DFT results

| crystal | space group | system | method | atomic volume [Å³/atom] | experimental value |
|---|---|---|---|---|---|
| PdPtCuTa | I-4m2 | - | HISS | 15 | - |
| rutile-type iridium oxide | - | +2% strain applied along the [100] axis | HISS | 10 | unstrained IrO2 (P42/mnm): volume = 10.68 Å³/atom (diffraction) |